compound, symmetry, case, experiment, method, volume [Å³ per atom]
K2RhC2, P-3m1, -, -, r²SCAN+rVV10, 24
BiAlO3, R3m, -, -, DFT (r2SCAN), 11
InAsO4·H2O, P-1, -, -, r²SCAN+rVV10, 11
Lu6(BO3)4(CO3)2(C2O4), P21/c, -, -, DFT (r2SCAN), 12
Rb2HgO2, I4/mmm, -, volume = 24.39 Å³/atom (diffraction), hybrid DFT (HSE06), 25
HoHf3TaC5, R3m, -, -, DFT (r2SCAN), 13
Hf2V3Os, P63/mmc, -, -, DFT (r2SCAN), 16
Nb3ReOs2, P-3m1, no spin, -, DFT (r2SCAN), 16
As2Se3, P-3m1, -, As2Se3 (P21/c): volume = 25.62 Å³/atom (diffraction), r²SCAN+rVV10, 23
Os2PtBe, P3m1, no spin, -, DFT (r2SCAN), 13
KTlSe, P4/nmm, -, -, DFT (r2SCAN), 33
BN, Imm2, -, BN (F-43m): volume = 5.91 Å³/atom (diffraction), r²SCAN+D4, 11